Simulation summary

Task: estimate the PBE result for a sheet of Cd1 I2.
Answer: E<sub>vac</sub> − E<sub>VBM</sub> 6.41 eV

Task: estimate the PET-OMAD-S (machine-learned potential) result for Lu3ScN (space group Pm-3m) (at 1.5 GPa).
Answer: average volume per atom 20.3 Å³/atom

Q: What does LAK give for IrCuAl2 (space group Cmmm) (remark: doubtful: it includes the strain energy of another functional's geometry)?
A: The formation energy from the elements is -0.44 eV atom⁻¹.

In the lab, Cu1 Se1 (P63/mmc) shows a volume of 19.31 Å³/atom (diffraction).
Q: What does PBE+D3 give for Cu1 Se1 (space group P4/nmm)?
A: The average volume per atom is 18.2 Å³/atom.

Task: estimate the r2SCAN+D3(BJ) result for Nb1 S8 Ta1 W2 (space group P1) (-1% (100) biaxial strain).
Answer: strain energy E<sub>s</sub> 3.640 meV per atom and mean in-plane stress σ<sub>∥</sub> (positive = tensile) -3.054 GPa

Q: What does PBE give for Fe2CoNiB4 (space group Pm) (-1% biaxial strain in the (001) plane)?
A: The unit cell dimension a is 3.933 Å, the b is 2.954 Å, the c-axis lattice parameter is 5.388 Å, the theoretical density is 7.229 g/cm^3, the average nearest-neighbour interatomic distance is 1.949 Å and the smallest first-neighbour distance of iron is 2.108 Å.

Task: estimate the vdW-DF-cx result for As3 Bi1 In3 P1 (space group Amm2) (remark: doubtful: it includes the strain energy of another functional's geometry).
Answer: formation energy from the elements 0.00 eV atom⁻¹

Task: estimate the PBEsol result for GaB5P3As3 (space group P3m1) (+1.5% uniaxial strain along [0001], other dimensions held).
Answer: density of states within about 0.4 eV of the Fermi energy 0.186 states/eV per atom

Task: estimate the PBE result for Hg3Zn2Se2Te3 (space group R3m) (+1.2% uniaxial strain along [11-20]).
Answer: c-axis lattice parameter 54.68 Å, theoretical density 6.716 g/cm^3, average nearest-neighbour interatomic distance 2.671 Å, smallest first-neighbour distance of selenium 2.484 Å, distance from Se to its farthest first-shell neighbor 2.735 Å and avg. transverse strain ε<sub>T</sub> -0.398 %

Q: What does GFN1-xTB (tight binding) give for S8 Sn1 Ti2 Zr1 (space group C2/m) (remark: doubtful: it relaxed to a cell whose proportions differ from the given one's by over 8%)?
A: The average volume per atom is 18.0 Å³/atom.

Task: estimate the PBE result for Ni4 Ta1 Ti1 (space group F-43m).
Answer: theoretical density 10.05 g/cm^3, average nearest-neighbour interatomic distance 2.518 Å, unit cell dimension a 6.741 Å and Ni-site bond length averaged over the 6 nearest neighbours 2.383 Å

Task: estimate the PBEsol result for C1 Si1 (space group P3m1).
Answer: minimum optical phonon frequency ω<sub>min</sub> at the Γ point (imaginary modes negative) 177.7 1/cm

Task: estimate the PBE result for C1 Hf2 N3 Si1 Ti3 (space group Imm2) (at a pressure of 4.5 GPa).
Answer: computed E<sub>gap</sub> 0.00 eV

Task: estimate the PBE+D3(BJ) result for S1 Se7 W4 (space group Cm) (under uniaxial strain of +1.5% in the [100] direction).
Answer: distance from Se to its farthest first-shell neighbor 2.546 Å and avg. transverse strain ε<sub>T</sub> -0.119 %

Task: estimate the SCAN result for willemite-II Si<sub>3</sub>N<sub>4</sub> (-1% (111) biaxial strain).
Answer: strain energy E<sub>s</sub> 4.262 meV per atom and mean in-plane stress σ<sub>∥</sub> (positive = tensile) -6.781 GPa

Task: estimate the r2SCAN result for O3 V1 Y1 (space group P6<sub>3</sub>/mmc) (remark: doubtful: it includes the strain energy of another functional's geometry).
Answer: formation energy from the elements -3.21 eV atom⁻¹

Task: estimate the WC result for Li2 Nb1 O6 Sb1 (space group R-3).
Answer: average volume per atom 10.8 Å³/atom

Task: estimate the PBE+D3(BJ) result for S1 Se1 W1 (space group P-6m2) (+2.4% (0001) biaxial strain).
Answer: unit cell dimension a 3.290 Å, c-axis lattice parameter 24.68 Å, theoretical density 8.466 g/cm^3, average nearest-neighbour interatomic distance 2.477 Å, smallest first-neighbour distance of selenium 2.535 Å and distance from Se to its farthest first-shell neighbor 2.543 Å

Task: estimate the r2SCAN+D4 result for Al2 Ga1 In1 Sb4 (space group Pmm2) (at a pressure of 2 GPa).
Answer: m<sub>h</sub>* (harmonic average over directions) 0.152 m0

Task: estimate the PBEsol result for CaZrMn2Co2 (space group Imm2).
Answer: average volume per atom 14.4 Å³/atom

Task: estimate the PBEsol result for Co2 Ge1 Pd2 Si3 (space group Pm).
Answer: average volume per atom 13.3 Å³/atom

Task: estimate the PBE result for Ca1 O6 Pb1 Zr2 (space group Pmm2) (at a pressure of 2.5 GPa).
Answer: unit cell dimension a 4.081 Å, b 8.201 Å, c-axis lattice parameter 4.308 Å, theoretical density 6.054 g/cm^3 and average nearest-neighbour interatomic distance 2.116 Å

Task: estimate the LDA result for Ge1 N8 Si5 (space group Pm) (-0.75% (100) biaxial strain) (remark: doubtful).
Answer: CBM effective mass 0.84 m0

Q: What does PBEsol give for Cs2ClBr (space group Fm-3m)?
A: The G<sub>VRH</sub> is 9.24 GPa, the Hill-averaged Young's modulus is 23.46 GPa, the single-crystal elastic constant C11 is 33.73 GPa, the single-crystal elastic constant C12 is 8.62 GPa and the single-crystal elastic constant C44 is 7.51 GPa.